Simulation summary

formula & symmetry & case & theory & bulk modulus [GPa] & lab value \\
\hline
Ca$_{3}$GeP & #221 & - & PW91 & 35 & - \\
C$_{3}$Hf$_{4}$N & #221 & - & GGA-PBEsol & 266 & - \\
NaCl-type CsH & - & - & DFT-LDA & 12 & bulk modulus 8 GPa (NaCl structure) \\
cubic Li$_{2}$S & - & +1.5% shear strain between [110] and [001] & GGA-PBEsol & 42 & unstrained Li2S (Fm-3m): bulk modulus 52 GPa \\
Nb & Im-3m & - & GGA-PBEsol & 185 & bulk modulus 169 GPa (bcc) \\
CN$_{2}$Nb$_{4}$ & #139 & - & PET-MAD-S 1.6 (machine-learned potential) & 234 & - \\
AlInP2 & P-4m2 & - & PET-OMAD-S (machine-learned potential) & 73 & - \\
AgAsBr$_{6}$Cs$_{2}$ & #225 & - & r2SCAN meta-GGA & 27 & - \\
N$_{2}$TaV & #187 & - & MACE-MPA-0 (machine-learned potential) & 256 & - \\
INa & #225 & - & GGA-PBEsol & 17 & bulk modulus 15.1 GPa (rocksalt, 293 K) \\
2H-AlP & - & - & GGA-PBEsol & 87 & AlP (F-43m): bulk modulus 95 GPa \\
NbO & Pm-3m & at 6 GPa & GGA-PBEsol & 291 & - \\
rock-salt BaO & - & - & GGA-PBEsol & 78 & bulk modulus 72 GPa (adiabatic) \\
AlAs$_{2}$Sc & #115 & - & GGA-PBEsol & 64 & - \\
fcc Pt & - & - & r2SCAN meta-GGA & 273 & bulk modulus 288.4 GPa (extrapolated to 0 K) \\
tetragonal CsO2 & I4/mmm & - & PBE+D3 & 16 & - \\
Rb2PtC2 & P-3m1 & - & PET-OMAD-S (machine-learned potential) & 40 & - \\
L21 Cu$_{2}$InLu & - & - & PET-OMAD-S (machine-learned potential) & 95 & - \\
YLuNi2Sb2 & P-4m2 & - & GGA-PBEsol & 105 & - \\
NbW$_{3}$ & #123 & - & GGA-PBEsol & 287 & - \\
SiSn & #187 & - & GGA-PBEsol & 62 & - \\
Br$_{4}$KLi$_{3}$ & #221 & - & PBE+D3 & 24 & - \\
zinc-blende ZnS & F-43m & at 10 GPa & GGA-PBEsol & 121 & ZnS (zincblende, F-43m) at ambient pressure: bulk modulus 76.37 GPa \\
CaCd$_{2}$Sb$_{2}$ & #164 & - & PET-OMAD-S (machine-learned potential) & 44 & - \\
HfPtSi & F-43m & - & DFT-LDA & 185 & - \\
AlInN$_{3}$Sc & #156 & - & DFT-LDA & 227 & - \\
Ga2PAs & R-3m & - & GGA-PBEsol & 90 & - \\
nickeline (AsNi) & - & - & PET-OMAD-S (machine-learned potential) & 143 & - \\
rutile SnO2 & P42/mnm & - & PET-OMAD-S (machine-learned potential) & 182 & bulk modulus 205 GPa \\
MgZnSe2 & Cm & - & PET-OMAD-S (machine-learned potential) & 53 & - \\
Pb$_{2}$SSnTe$_{2}$ & #164 & - & PET-OMAD-S (machine-learned potential) & 47 & - \\
CuO$_{2}$Rh & #12 & - & PET-OMAD-S (machine-learned potential) & 178 & - \\